DFT results

* NaLiNb2O6 (R3): PBEsol V/N 11.4 Å³ per atom
* InGaAl₂N₄ (Pm), neutral In-on-Ga antisite (InGa), supercell of 32 atoms: PBEsol computed largest spacing between adjacent energy levels near the Fermi level 1.562 eV, computed ε(lowest unoccupied) − ε(highest occupied) 1.562 eV
* W₂ReO₉ (Cmmm), neutral vacant O site (VO) (site 2 of 4), supercell of 24 atoms: PBE electronic DOS in a window of about ±0.4 eV centered on the Fermi energy 0.319 states/eV per atom
* ScGe₂SbSe₅ (P3m1), isolated sheet, 1 layer thick: rev-vdW-DF2 average electron effective mass 0.38 m₀
* Ca₃AsSb (Pm-3m): WC V/N 31.8 Å³ per atom
* BaCaZrTiO₆ (F-43m): PBEsol mean high-frequency relative permittivity 5.532, isotropically averaged refractive index n(λ → ∞) 2.352, birefringence (n_e − n_o) 0.000
* TiGeSi (C2/c), (001) slab, film 4.3 angstroms in thickness: PBEsol specific surface energy 1.79 J m⁻²
* rocksalt silver monochloride, (110) slab, film 9.6 angstroms in thickness: PBE EA 4.53 eV; vs experiment: AgCl (Fm-3m): electron affinity = 3 eV
* Zn₂PI (R3m), (11-20) slab, film 8.1 angstroms in thickness: HSE06@PBE ionisation energy 6.01 eV
* Ta₂W₂SSe₇ (Pm): r2SCAN+D3(BJ) formation enthalpy -0.79 eV/atom
* Hf₂Zr₂AuCu (C2/m), (100) slab, film 5.6 angstroms in thickness: PBEsol specific surface energy 2.51 J m⁻²
* zinc-blende CdSe (F-43m): MACE-MPA-0 (machine-learned potential) V/N 30.3 Å³ per atom; vs experiment: CdSe (P63mc): volume = 28.05 Å³/atom (diffraction)